Simulation summary

compound	space group	system	theory	result	measured
Mg4TeSe2S(114) surface	No. 115	-	r²SCAN	surface formation energy 0.49 J/m^2	-
HgCd2Te3(010) surface	No. 9	-	r2SCAN+rVV10	VBM depth below vacuum 5.41 eV	-
SrCuN	No. 62	-	r2SCAN+rVV10	modulus of elasticity in shear 38 GPa; Young's modulus of elasticity 97 GPa	-
SrPt2	Fd-3m	-	r2SCAN+rVV10	calculated E_gap 0.00 eV	band gap 0 eV (C15, a metal, no gap)
alpha-Ga4GeO8	-	-	r²SCAN	atomic volume 10.9 Å^3/atom	volume 10.84 Å³/atom (diffraction)
Sr2Mn(CO3)F5	No. 14	-	r2SCAN+U	atomic volume 13.4 Å^3/atom	-
CdClF	No. 129	-	r2SCAN+rVV10	modulus of elasticity in shear 17 GPa; Young's modulus of elasticity 45 GPa	-
Zn3BeTe4	No. 215	-	r²SCAN	ΔH_f -0.53 eV per atom	-
La3HfO	No. 221	-	r2SCAN+rVV10	ρ_calc 7.85 g/cm3; formation energy ΔE_cp relative to the most competing phases 133 meV per atom; cohesive energy E_c 5.56 eV per atom; DOS at E_F 0.87 per eV per atom	-
CaSi6N8	Imm2	(110) surface	r²SCAN	surface formation energy 1.79 J/m^2	-
Pt5Se4	No. 14	-	r²SCAN	transport spin polarisation P_t (negative for minority spin) 0.00 %; minimum plasma energy ħω_p over all directions 2.80 eV; maximum plasma frequency over all directions 3.48 eV; electron mean free path–resistivity product λρ_0 24.8 10⁻¹⁶ Ω m²; ρ_0λ along the optimal transport axis 22.4 10⁻¹⁶ Ω m²; resistivity–mean free path product along the least favorable axis 28.9 10⁻¹⁶ Ω m²	-
Pd4Cu5Sb	No. 2	-	r²SCAN	ρ_calc 10.37 g/cm3; formation energy ΔE_cp relative to the most competing phases 44 meV per atom; cohesive energy E_c 4.02 eV per atom; DOS at E_F 0.28 per eV per atom	-
Sr(N3)2	No. 70	-	r2SCAN with independent particles and HSE06's gap	Abbe number 24.8; spread in the absorption edge across light polarizations 0.24 eV; ion-clamped dielectric constant within the independent-particle approximation (IPA) 3.47; photovoltaic efficiency limit for an absorber thickness of 500 nm 0.0 %; absorption coefficient at 589 nm 0.00 per μm	-
Li2TiCl6	P-31m	-	r2SCAN+rVV10	DOS effective mass of electrons m_de 13.96 m0; density of states effective mass of holes m_dh 4.00 m0; minimum energy separation to the next conduction band for states near the CBM 0.03 eV; effective electron mass m_n* in the direction of lowest mass 5.79 m0; m*_e along the heaviest axis 12.91 m0; energy separation between the CBM and the opposite-spin conduction band edge 0.00 eV	-
anticotunnite Cs2Se	-	-	HSE06	calculated E_gap 2.91 eV	-
MgZn3O4	No. 31	-	r²SCAN	ρ_calc 5.00 g/cm3; formation energy ΔE_cp relative to the most competing phases 24 meV per atom; cohesive energy E_c 4.13 eV per atom	-